DFT results

A (100) slab of tetragonal nickel boride (Ni₂B) [I4/mcm] (9.9 Å slab) was studied in PBEsol (remark: doubtful: it includes the strain energy of another functional's geometry), where its surface energy γ equals 3.17 J m-2.
Within HSE06@PBE, a nanosheet of monoclinic In₂Ga₂S₃Te [Cm] (layer count 1) is found to have a theoretical energy band gap of 1.89 eV.
orthorhombic CrGeTe₂ [Pnnm] was studied in vdW-DF-cx (remark: doubtful: it includes the strain energy of another functional's geometry), where its formation energy from the elements equals 0.03 eV/atom.
Within PBEsol, NiFe [P-6m2] is found to have a unit-cell parameter a of 2.468 angstrom, a unit-cell edge length c of 4.060 angstrom, a crystal density of 8.878 g cm⁻³, a mean distance to the closest neighbouring atom of 2.468 angstrom and a minimum nearest-neighbour distance of 2.468 angstrom. In experiments on NiFe (tetrataenite, P4/mmm), the density is 8.28 g/cm³.
cubic Co₃Cu intermetallic [Pm3̄m] was studied in MACE-MPA-0 (machine-learned potential), where its formation energy from the elements equals 0.13 eV/atom.
Within PBEsol, the N_{C} defect in rhombohedral GeSiCSn [R3m] (on 1 of 7 sublattice sites) (remark: doubtful: it includes the strain energy of another functional's geometry) is found to have a substitution energy E_sub of -1.05 eV.
Within PBEsol, a neutral Sn vacancy in A15 Zr3Sn [Pm-3n] (32-atom cell, Sn-rich) is found to have a formation enthalpy of 4.39 eV.
Within PBE, a (0001) slab of karelianite (V₂O₃) (9.6 Å slab) is found to have a magnetic moment of 0.61 μB/atom.
The neutral V_{Al} defect in rhombohedral titanium nickel aluminum antimonide (Ti₂Ni₂AlSb) [R3m] (24-atom simulation cell) was studied in LDA (remark: doubtful), where its net spin magnetisation per cell equals 0.000 μB and its largest local magnetic moment (spin contribution) equals 0.000 μB.
Within PBEsol, orthorhombic PtSi [Pnma] is found to have a unit-cell parameter a of 5.584 angstrom, a cell length b of 3.607 angstrom and a unit-cell edge length c of 5.912 angstrom. In the lab, it shows a = 5.61, b = 3.6, c = 5.95 Å (powder, X-ray diffraction, on the paper's own axes).
Within LDA, the As_{C} defect (4-fold site) in hexagonal indium aluminum carbide (InAl₃C₃) [P6̄m2] (on 1 of 12 sublattice sites) is found to have a density of states within about 0.4 eV of the Fermi energy of 0.242 states/eV per atom.
Cd substituting for Ag in chalcopyrite AgGaSe2 [I-42d] (25% Cd) was studied in PBE, where its unit-cell parameter a equals 6.059 angstrom, its unit-cell edge length c equals 11.62 angstrom, its avg. dopant–NN distance (4 neighbors) equals 2.706 angstrom and its change in average atomic volume equals 3.160 %.
The (010) surface of ThWB4 [Cmmm] (14.4 Å film) was studied in PBEsol, where its workfunction equals 3.15 eV.
Within PBE, cubic strontium calcium tin oxide (SrCaSn₂O₆) [Fm3̄m] is found to have a crystal density of 5.598 g cm⁻³, a mean distance to the closest neighbouring atom of 2.214 angstrom, a unit-cell parameter a of 8.179 angstrom, a mean Sr–neighbor distance (12 nearest neighbors) of 2.892 angstrom and a mean Ca–neighbor distance (12 nearest neighbors) of 2.892 angstrom.
A sheet of WMoS4 [Pmma] (1 layer) was studied in PBE+D3(BJ), where its electron affinity equals 3.98 eV.
Within PBEsol, the neutral V_{Ba} defect in cubic BaSnO₃ [Pm3̄m] (35-atom simulation cell) is found to have a net spin magnetisation per cell of 1.958 μB and a largest local magnetic moment (spin contribution) of 0.100 μB.
The neutral Gaᵢ defect in tetragonal MgSc₂Ga₂ intermetallic [P4/mbm] (30-atom simulation cell) was studied in MS2, where its density of states within about 0.4 eV of the Fermi energy equals 0.586 states/eV per atom.
Within PBE+D3(BJ), a nanosheet of 1T-TiSe₂ (4-layer-thick film) is found to have a density of states within about 0.2 eV of the Fermi energy of 0.304 states/eV per atom.
monoclinic indium aluminum gallium nitride (In₂AlGaN₄) [Pm] was studied in LDA, where its crystal density equals 6.237 g cm⁻³, its mean distance to the closest neighbouring atom equals 1.958 angstrom, its unit-cell parameter a equals 5.375 angstrom, its cell length b equals 3.290 angstrom, its unit-cell edge length c equals 5.757 angstrom and its angle β between the conventional lattice vectors a and c equals 90.05 degrees.
A (100) slab of monoclinic magnesium zinc oxide (Mg₂ZnO₃) [C2/m] (6.4 Å slab) was studied in MACE-MPA-0 (machine-learned potential), where its surface energy γ equals 0.76 J m-2.
The (10-10) surface of NiAs-type VP [P63/mmc] (8.0 Å film) was studied in MACE-MPA-0 (machine-learned potential), where its surface energy γ equals 1.65 J m-2.
A (110) slab of Heusler LiPd₂Ge (10.6 Å slab) was studied in r2SCAN+rVV10 (remark: doubtful: it includes the strain energy of another functional's geometry), where its surface energy γ equals 1.13 J m-2.
The W_{Ta} defect (site 2 of 2) in rhombohedral zirconium tantalum carbide (ZrTa₄C₅) [R3̄m] (x_W = 25%) was studied in PBE, where its unit-cell parameter a equals 3.182 angstrom, its unit-cell edge length c equals 38.98 angstrom, its avg. dopant–NN distance (6 neighbors) equals 2.211 angstrom and its change in average atomic volume equals -1.329 %.
Within HSE06@PBE, a nanosheet of trigonal ZrSSe [P3m1] (layer count 1) is found to have a theoretical minimum direct band gap of 2.318 eV.